Computed values

| Compound | Space group | System | Method | Remark | Result | experimental value |
|---|---|---|---|---|---|---|
| rhombohedral MgZnSe2 | R-3m | at 1 gigapascals | PBE | without LO-TO splitting | top zone-centre optical mode 264 cm⁻¹ | - |
| orthorhombic Sn2PI | Pmc2_1 | - | r2SCAN+rVV10 | - | total density of states (TDOS) at EF 0.218 states/eV per atom | - |
| orthorhombic WMo3S8 | Pmm2 | +2% biaxial (010) strain at constant perpendicular cell length | PBE+D3(BJ) | - | me* 0.63 mₑ | - |
| hexagonal Ag2In | P6_3/mmc | - | rev-vdW-DF2 | - | calculated bandgap energy 0.00 eV | - |
| tetragonal Al2PAs | P-4m2 | - | PBEsol | - | S-wave velocity of the polycrystalline material 3.722 km s⁻¹; elastic Debye temperature θD 442.6 K | - |
| α-alane (AlH3) | - | under uniaxial strain of -1% in the [0001] direction | LDA | - | mean atomic volume 7.7 Å³ per atom | unstrained AlH3 (Pnnm): volume 9.52 Å³/atom (293 K, diffraction) |
| RuCo5 | C2/m | -3% biaxial strain in the (100) plane, other dimensions held | PBEsol | - | total magnetic moment per atom 1.02 μ_B/atom | - |
| rhombohedral Ge3Si3N8 | R3 | (0001) in-plane biaxial strain of -0.5% | PBE | - | a-axis length 9.398 Å; unit-cell edge length c 5.814 Å; crystallographic density Dx 4.640 g cm⁻³; average nearest-neighbor distance ⟨dNN⟩ 1.771 Å; distance from nitrogen to the closest atom in its first coordination shell 1.739 Å; longest N–neighbour distance in the first coordination sphere 1.872 Å | - |